1. SrZn₂Ge₂ (I4/mmm): r2SCAN+rVV10 theoretical band gap 0.00 eV [measured: band gap = 0 eV (metallic, no gap)]
2. ordered Sn₀.₂Si₀.₃Ge₀.₅ (I-4m2): DFT (PBE) (remark: doubtful: it includes the strain energy of another functional's geometry) formation energy 0.08 eV/atom
3. clinopyroxene MgGeO₃ (C2/c), P = 4.5 GPa: DFT (PBE) lattice constant a 9.622 Å, lattice constant b 8.943 Å, lattice constant c 5.188 Å, density 4.386 g/cm³, mean distance to the nearest neighbour 1.819 Å, shortest distance from Mg to its first shell of neighbours 2.027 Å [measured: MgGeO3 (high clinopyroxene, C2/c): a = 9.59, b = 8.923, c = 5.155 Å (40 K, X-ray powder diffraction, on the paper's own axes); MgGeO3 (ilmenite, R-3) at ambient pressure: density = 4.97 g/cm³]
4. SiGe (Pmma), -2% biaxial strain in the (100) plane: Tersoff (force field) volume 20.7 Å³/atom